According to CHGNet 0.3.0 (machine-learned potential), hcp Ag (+3% uniaxial strain along [1-100], other dimensions held) has a lowest zone-center optical phonon frequency (negative if imaginary) of 52.42 1/cm. At the GGA-PBEsol level, In₂AlN₃ in P-3m1 (+2.4% uniaxial strain along [0001], other dimensions held) shows an electron band mass of 0.12 m_0. At the HSE06 hybrid DFT level, ordered Sc₀.₅In₀.₅N in P4/mmm shows a computed band gap Eg of 1.55 eV. According to GW (G₀W₀@PBE), c-BN (at 4 GPa) has a computed direct gap Eg,dir of 11.10 eV. In experiments on BN (hexagonal (h-BN), P63/mmc), the smallest direct gap is 6.4 eV (film, 300 K, photocurrent spectroscopy). At the CHGNet 0.3.0 (machine-learned potential) level, hcp Ti (at 1.5 GPa) shows a V/N of 17.1 Å^3/atom. In experiments on Ti (P63/mmc) at ambient pressure, the volume is 17.66 Å³/atom (diffraction). According to GGA-PBEsol, ordered Ga₀.₅Al₀.₅Sb in P-4m2 has an electron band mass of 0.04 m_0. At the GGA-PBE level, wurtzite AlN in P6₃mc (+2% biaxial strain in the (0001) plane, other dimensions held) shows a hole effective mass (harmonic mean over directions) of 0.632 m_0, a strain energy per atom of 12.53 meV atom⁻¹ and an avg. in-plane stress (+ = tension) of 9.206 GPa. At the PBEsol on HSE06 bands + SOC level, Ga2AlN3 in P3m1 (+1% biaxial strain in the (0001) plane) shows a directionally averaged electron mobility at room temperature of 1408 cm² V⁻¹ s⁻¹, an average in-plane electron mobility at room temperature (strain plane) of 1456 cm² V⁻¹ s⁻¹, a μe at room temperature (⊥ strained plane) of 1313 cm² V⁻¹ s⁻¹, a directionally averaged hole mobility at room temperature of 50.17 cm² V⁻¹ s⁻¹, an average μh in the strain plane at room temperature of 60.26 cm² V⁻¹ s⁻¹ and a hole mobility perpendicular to the strained plane at room temperature of 30.00 cm² V⁻¹ s⁻¹. At the GGA-PBEsol level, SrCd₂As₂ in P-3m1 (remark: doubtful) shows an average nearest-neighbor distance of 2.797 Å. According to GGA-PBEsol, Cs₂AgYCl₆ in Fm-3m has a V/N of 29.5 Å^3/atom. At the GGA-PBEsol level, Ba₂CuO₂Cl in R-3m shows a lowest zone-center optical phonon frequency (negative if imaginary) of 45.63 1/cm, an average κL at room temperature of 3.197 W/m-K, a lattice thermal conductivity κ⊥ (normal to c) at room temperature of 3.491 W/m-K, a lattice contribution to the c-axis thermal conductivity at room temperature of 2.610 W/m-K and a directionally averaged lattice thermal conductivity at room temperature without isotope scattering of 3.216 W/m-K. At the GGA-PBEsol level, hcp Hf in P6₃/mmc (at 4.5 GPa) shows a computed band gap Eg of 0.00 eV. When Hf (P63/mmc) at ambient pressure is measured, the band gap is 0 eV (a metal, no gap). At the GGA-PBEsol level, B₂NP in P-4m2 (-0.5% biaxial strain in the (001) plane) shows an elastic constant C13 of 128.8 GPa, an elastic constant C33 of 489.5 GPa, an elastic constant C44 of 243.7 GPa, a strain energy per atom of 0.698 meV atom⁻¹, an avg. in-plane stress (+ = tension) of -2.588 GPa and a Poisson's ratio from the Hill-averaged bulk and shear moduli of 0.159. At the GGA-PBEsol level, layered LiRhO₂ shows a lattice parameter a of 3.050 Å, a c-axis length of 13.91 Å, a calculated density of 6.304 g cm⁻³, an average nearest-neighbor distance of 2.082 Å, a minimum first-shell distance around Rh of 2.053 Å and a maximum first-shell bond length around rhodium of 2.053 Å. In the lab, it shows a = 3.02, c = 14.3 Å (CsCl2I type). According to r2SCAN meta-GGA, RuB₂ in Fddd (remark: doubtful) has a density of electronic states g(E) within roughly 0.2 eV on either side of the Fermi level of 0.038 states/eV per atom. According to DFT-LDA, cubic CdF₂ has an electron band mass of 0.37 m_0. When it is measured, the electron mass is 0.4 m_e.